MgCdSi2P4 [I-4], +2.4% biaxial strain in the (001) plane
functional: LDA
volume: 21 Å3/atom

MgZn2In2Se6 [P1]
functional: PBEsol
calculated density: 5.030 g/cm^3
average nearest-neighbor distance ⟨d_NN⟩: 2.484 Å
a-axis length: 7.025 Å
b-axis length: 7.026 Å
unit-cell parameter c: 7.735 Å
average nearest-neighbor distance around Zn (CN = 4): 2.459 Å

As5 Bi2 Sb1 Ti4 [Pm, #6]
functional: BEEF-vdW
volume: 20 Å3/atom

Be2 S1 Te1 [I-42d, #122]
functional: PET-OMat-S (machine-learned potential)
volume: 18 Å3/atom

Ir1 Ni1 Sn1 Ti1 [I-4m2, #119]
functional: LDA
remark: doubtful: the average over energy may be far from the value at the Fermi level itself, and can even change the other way
average DOS within approximately ±0.2 eV of the Fermi level: 1.183 states/eV per atom
avg. Fermi velocity v_F: 1.321 10⁵ m/s

NaCl-type cadmium selenide, biaxially strained by +2% in the (001) plane, cell otherwise fixed
functional: PBEsol
remark: without LO-TO splitting
highest-frequency Γ mode without LO–TO splitting: 103 cm⁻¹
expt.: unstrained CdSe (wurtzite, P63mc): zone-centre TO phonon 169.1 cm⁻¹ (A1, Raman)

In5 Sr1 [F-43m, #216]
functional: r²SCAN
volume: 29 Å3/atom

Ni1 Si4 Ta1 [R-3m, #166]
functional: HSE06
calculated bandgap: 0.0 eV

Mg4BrClI6 [Cm]
functional: LDA
electron effective mass m*: 0.33 mₑ

In1 Ir1 Mg1 Zr1 [F-43m, #216], biaxially strained by +3% in the (001) plane, cell otherwise fixed
functional: PET-OMat-S (machine-learned potential)
remark: without LO-TO splitting
highest-frequency Γ mode without LO–TO splitting: 258 cm⁻¹

NaNCO [R3m], at 5 GPa
functional: LDA
volume: 11 Å3/atom
expt.: NaNCO (R3m) at ambient pressure: volume 13.93 Å³/atom (diffraction)

Ag1 Pd1 Ti6 [Pm-3, #200]
functional: PBEsol
remark: without LO-TO splitting
highest-frequency Γ mode without LO–TO splitting: 288 cm⁻¹

Cd2 Mg1 S4 Zn1 [Pm, #6]
functional: PBEsol
one-third of the trace of the high-frequency dielectric tensor: 5.586
direction-averaged n(0): 2.364

Au4 Ta1 [I4/mmm, #139]
functional: SevenNet-0 (machine-learned potential)
remark: doubtful: it relaxed to a cell whose proportions differ from the given one's by over 8%
volume: 18 Å3/atom

B2 CoGa [Pm-3m, #221]
functional: r²SCAN-L
volume: 12 Å3/atom
expt.: volume 11.98 Å³/atom (diffraction)

B2 Cu1 Fe1 [Imm2, #44]
functional: LDA
enthalpy of formation: 0.1 eV/atom

La2PdNiSb2 [P-6m2]
functional: HSE06
average DOS within approximately ±0.2 eV of the Fermi level: 0.317 states/eV per atom

4H-silicon carbide [P63mc, #186], under 15 GPa
functional: PBEsol
lowest Γ-point phonon frequency excluding acoustic modes (imaginary reported as negative): 187.3 cm⁻¹
κ_l,avg (300 K): 614.9 W/m·K
lattice thermal conductivity perpendicular to the c axis at room temperature: 653.7 W/m·K
c-axis phonon thermal conductivity κ_ph at room temperature: 537.4 W/m·K
mean phonon thermal conductivity κ_ph at room temperature, excluding phonon-isotope scattering: 715.1 W/m·K
expt.: SiC (4H, P63mc) at ambient pressure: thermal conductivity 4.9 W/(cm K) (298 K, high purity), thermal conductivity 471 W/(m K) (single crystal, in the basal plane, 300 K, semi-insulating), thermal conductivity 345 W/(m K) (single crystal, along c, 300 K, semi-insulating)

CaFeMnP2 [I-4m2]
functional: RPA@PBEsol
remark: doubtful: it includes the strain energy of another functional's geometry
enthalpy of formation: -0.7 eV/atom

CsBrF2 [Pnnm], +1% biaxial strain in the (010) plane
functional: PBEsol
ε(0): 6

C1 O1 Se1 [R3m, #160]
functional: HSE06+BSE
E_B of the lowest-lying direct exciton: 3.579 eV
lowest bright exciton energy: 4.048 eV

antimony(III) fluoride (SbF3) [Ama2, #40], under 1 GPa
functional: PET-OMAD-S+D3(BJ) (machine-learned potential)
remark: without LO-TO splitting
highest-frequency Γ mode without LO–TO splitting: 535 cm⁻¹

Cd2 Sc1 [P6/mmm, #191]
functional: HSE12s
Debye temperature Θ_D from the average sound velocity: 278.7 K

Ga1 Ge1 Mn1 [Fmmm, #69]
functional: PBEsol
volume: 14 Å3/atom